Calculated properties

SrCaO2 [I41/amd] by HSE06+BSE => refractive index at 589 nm with excitons 1.935
cubic Na3TeF [No. 221], at 6 GPa by G0W0+BSE => refractive index at 589 nm with excitons 2.137
rhombohedral Ra2LaSbO6 [No. 148], +1.5% uniaxial strain along [11-20], other dimensions held by HSE06+BSE => refractive index at 589 nm with excitons 2.131
ScAlN2 [Pmc21], +0.75% uniaxial strain along [010] by HSE06+BSE => refractive index at 589 nm with excitons 2.511
rhombohedral ScGaO3 [No. 155] by HSE06+BSE => refractive index at 589 nm with excitons 2.151
cubic LaAlO3 by G0W0+BSE => refractive index at 589 nm with excitons 2.067 [measured: LaAlO3 (phase not stated): refractive index 4.98 (at 299792 nm, at 1 THz)]
hexagonal Xe [No. 194], at 3 GPa by HSE06+BSE => refractive index at 589 nm with excitons 1.849 [measured: Xe (solid, Fm-3m) at ambient pressure: refractive index 1.49 (at 488 nm, 60 K)]
orthorhombic Ra3SrO4 [No. 65] by HSE06+BSE => refractive index at 589 nm with excitons 2.104
MgAl2O4 spinel [No. 227], -0.8% uniaxial strain along [110] by HSE06+BSE => refractive index at 589 nm with excitons 1.774 [measured: unstrained MgAl2O4 (Fd-3m): refractive index 1.718 (powder, at 589 nm, grain immersion)]
trigonal InCdGaF6 [No. 149], +1.2% biaxial strain in the (0001) plane by G0W0+BSE => refractive index at 589 nm with excitons 1.617
ZnSnO3 [R-3], on the lattice of ZnTiO3 by HSE06+BSE => refractive index at 589 nm with excitons 2.024
monoclinic SrBa2PbTeSe3 [No. 6] by G0W0+BSE => refractive index at 589 nm with excitons 2.753
monoclinic AlSbO4 [No. 13] by HSE06+BSE => refractive index at 589 nm with excitons 1.988
tetragonal LiNaGa2S4 [No. 82] by G0W0+BSE => refractive index at 589 nm with excitons 2.283
wurtzite MgSe [No. 186], -2.4% biaxial strain in the (10-10) plane by G0W0+BSE => refractive index at 589 nm with excitons 2.243 [measured: unstrained MgSe (halite type, Fm-3m): refractive index 2.48 (at 589 nm)]
tetragonal ScGaAl2N4 [No. 111], -3% uniaxial strain along [001] by HSE06+BSE => refractive index at 589 nm with excitons 2.426
trigonal AlSiCN [No. 156], +1.2% biaxial strain in the (0001) plane by HSE06+BSE => refractive index at 589 nm with excitons 2.517
orthorhombic SnO2 [No. 70] by HSE06+BSE => refractive index at 589 nm with excitons 2.016 [measured: SnO2 (rutile, P42/mnm): refractive index 2.006]
LiLaSe2 [P-3m1] by G0W0+BSE => refractive index at 589 nm with excitons 2.780
trigonal Ca3SSe2 [No. 164], at 1 GPa by HSE06+BSE => refractive index at 589 nm with excitons 2.491
zinc-blende BeSe [No. 216], +3% biaxial strain in the (001) plane, other dimensions held by HSE06+BSE => refractive index at 589 nm with excitons 2.647
HfSn3O8 [P-4m2], -1% uniaxial strain along [001] by HSE06+BSE => refractive index at 589 nm with excitons 1.968
ilmenite-type CaSnO3 by HSE06+BSE => refractive index at 589 nm with excitons 1.974
2H-SiC, -1.2% uniaxial strain along [1-100] by G0W0+BSE => refractive index at 589 nm with excitons 2.715 [measured: unstrained SiC (2H, P63mc): refractive index 2.6686 (at 500 nm)]
hexagonal BaZnBO3F [No. 174] by HSE06+BSE => refractive index at 589 nm with excitons 1.803
Fr2BaSrF6 [Fm-3m], -2% biaxial strain in the (111) plane by HSE06+BSE => refractive index at 589 nm with excitons 1.572
tetragonal ScGa2AlN4 [No. 111], -2.4% biaxial strain in the (100) plane by HSE06+BSE => refractive index at 589 nm with excitons 2.536
Ca2OTe [P4/nmm] by G0W0+BSE => refractive index at 589 nm with excitons 2.401
MgCa3O4 [Cmmm] by HSE06+BSE => refractive index at 589 nm with excitons 1.919
rhombohedral SrHfO3 [No. 148], +2% biaxial strain in the (0001) plane, other dimensions held by HSE06+BSE => refractive index at 589 nm with excitons 2.005
beta-Si3N4, -0.75% uniaxial strain along [11-20] by HSE06+BSE => refractive index at 589 nm with excitons 2.143 [measured: unstrained Si3N4 (β, P63/m): refractive index 2.02 (single crystal, at 589 nm, in the basal plane, immersion)]
tetragonal GaAl2BN4 [No. 82], at 2 GPa by HSE06+BSE => refractive index at 589 nm with excitons 2.279